DFT results

[r2SCAN+rVV10] orthorhombic AlBeCsTe2Se (C222_1, orthorhombic): bulk elastic modulus = 16 GPa
[r2SCAN] triclinic Pt5Ni2Co5 (P-1, triclinic): bulk elastic modulus = 215 GPa
[r2SCAN+rVV10] tetragonal Be2Si2C3 (P4_2/nmc, tetragonal): bulk elastic modulus = 210 GPa
[r2SCAN] monoclinic KNbO3 (potassium niobate) (P2/c, monoclinic): bulk elastic modulus = 47 GPa; vs observed: KNbO3 (Amm2): bulk modulus = 142 GPa (high-pressure X-ray diffraction)
[r2SCAN+rVV10] rhombohedral Be7PdNb (R-3m, rhombohedral): bulk elastic modulus = 157 GPa
[r2SCAN] CoRuAlSi (Pmmm): bulk elastic modulus = 228 GPa
[r2SCAN] cubic Co2MnTa (Fm-3m, cubic): bulk elastic modulus = 204 GPa
[r2SCAN] trigonal In3Pt2 (P3m1, trigonal): bulk elastic modulus = 124 GPa
[r2SCAN+rVV10] tetragonal Cs2N3I (P4/mbm, tetragonal): bulk elastic modulus = 17 GPa
[r2SCAN+rVV10] wurtzite indium antimonide (P6_3mc, hexagonal): bulk elastic modulus = 46 GPa; vs observed: InSb (zincblende, F-43m): bulk modulus = 47 GPa
[r2SCAN] orthorhombic K2ZnH4 (potassium tetrahydridozincate) (Pnma, orthorhombic): bulk elastic modulus = 19 GPa
[r2SCAN] tetragonal Al2ZnTi (P4/mmm, tetragonal): bulk elastic modulus = 117 GPa
[r2SCAN+rVV10] tetragonal VF5 (vanadium pentafluoride) (I4, tetragonal): bulk elastic modulus = 16 GPa
[r2SCAN] Ba4HfO6 (R-3c): bulk elastic modulus = 84 GPa
[r2SCAN] tetragonal Ni4ErP2 (P4_2/mnm, tetragonal): bulk elastic modulus = 187 GPa
[r2SCAN] Nb2Co3Ge (P63/mmc): bulk elastic modulus = 197 GPa